Computed values

| Formula | Space group | Case | Method | Remark | Result | lab value |
|---|---|---|---|---|---|---|
| tantalum vanadium oxide (TaVO4) | Cmmm, No. 65 | - | rSCAN | not the ground state | net spin moment 0.00 μB per atom | - |
| C6GeSi7 | R3m, No. 160 | - | PBEsol | doubtful: it includes the strain energy of another functional's geometry | E_form -0.09 eV per atom | - |
| CMoNNb | Pm, No. 6 | - | LDA | - | density of states within about 0.2 eV of the Fermi energy 0.537 states/eV per atom | - |
| Cd3Zn3Ga2 | Amm2 | - | MACE-MPA-0 (machine-learned potential) | - | E_form 0.08 eV per atom | - |
| Ge3N8Si3 | Imm2, No. 44 | biaxial ε∥ = -1.5%, (001) plane | PET-MAD-S 1.6 (machine-learned potential) | - | mean atomic volume 8.9 Å3/atom | - |
| CuFeO7P2 | C2, No. 5 | - | PBEsol | - | density 4.098 g/cm³; mean distance to the closest neighbouring atom 1.621 Å; lattice parameter along the a axis 6.579 Å; b-axis length 8.209 Å; c-axis lattice parameter 4.544 Å; lattice angle β of the conventional cell 104.3 degrees | - |
| wurtzite GaAs | P63mc | - | PBE | - | mean distance to the closest neighbouring atom 2.487 Å; lattice parameter along the a axis 4.053 Å; c-axis lattice parameter 6.679 Å; average distance from the As site to its 4 nearest neighbors 2.490 Å | a = 3.989, c = 6.564 Å (powder) |
| RbInH4 | I-4m2 | - | MACE-MPA-0+D3(BJ) (machine-learned potential) | - | lowest zone-center optical phonon frequency (negative if imaginary) -140.6 1/cm | - |
| scandium gallium aluminum sulfide (ScGa2AlS6) | R3, No. 146 | - | LDA | - | θD from elastic constants 394.8 K | - |
| RbO | Immm | - | r2SCAN | without LO-TO splitting | highest Γ-point phonon frequency 833 1/cm | highest zone-centre phonon = 782 cm⁻¹ (powder, Raman) |
| barium titanium tantalum oxide (Ba2TiTaO6) | P4/mmm, No. 123 | biaxial ε∥ = -3%, (001) plane | r2SCAN | - | density of states within about 0.2 eV of the Fermi energy 0.211 states/eV per atom | - |
| cubic SrHfO3 | Pm-3m | - | SCAN | - | calculated bandgap energy 4.28 eV | band gap = 6.1 eV (cubic perovskite) |
| SnSi3O8 | Pmm2 | +2% uniaxial strain along [001], other dimensions held | PBE | - | mean distance to the closest neighbouring atom 1.830 Å; min. Si–1NN distance 1.729 Å; largest Si–ligand distance in the first coordination shell 1.945 Å | - |
| intermetallic RuIr | P-6m2, No. 187 | - | PBE | - | mean atomic volume 14.1 Å3/atom | - |
| Ge3SiSn2 | P3m1, No. 156 | - | r²SCAN+rVV10 | - | mean atomic volume 26.1 Å3/atom | - |
| intermetallic NiSc | Pm-3m, No. 221 | biaxial ε∥ = +1.5%, (001) plane | r2SCAN | without LO-TO splitting | highest Γ-point phonon frequency 197 1/cm | - |
| AgTe | F-43m | - | PBE | - | E_form 0.07 eV per atom | - |
| Nd6MnSi2S14 | P3 | - | PBE | - | lattice parameter along the a axis 10.22 Å; c-axis lattice parameter 5.724 Å | - |
| simple cubic Bi | Pm-3m | - | r²SCAN+D3(BJ) | - | density of states within about 0.2 eV of the Fermi energy 0.523 states/eV per atom; average electron speed at the Fermi level 17.89 10⁵ m/s | - |
| sodium lanthanum titanium oxide (NaLaTi2O6) | Pmm2, No. 25 | 7.5 GPa | LDA | - | largest O–ligand distance in the first coordination shell 1.988 Å; volumetric strain -3.340 % | - |
| manganese niobium arsenide (MnNbAs2) | P-3m1, No. 164 | biaxial ε∥ = +1%, (0001) plane | PBEsol | - | calculated bandgap energy 0.00 eV | - |
| scandium aluminum nitride (Sc5AlN6) | C2/m, No. 12 | biaxial ε∥ = -0.5%, (001) plane | PET-OMat-S (machine-learned potential) | - | energy relative to the unstrained structure 0.742 meV atom⁻¹; average of the two in-plane principal stresses (tension taken as positive) -2.132 GPa | - |
| intermetallic Nb3Mo3CoAg | R3, No. 146 | biaxial ε∥ = +1.5%, (0001) plane | PBE | - | strain along the (0001) plane normal -1.794 % | - |
| Cd3ZnSeTe3 | R3m | at 1.5 GPa | PBEsol | - | electron band mass 0.06 m₀ | - |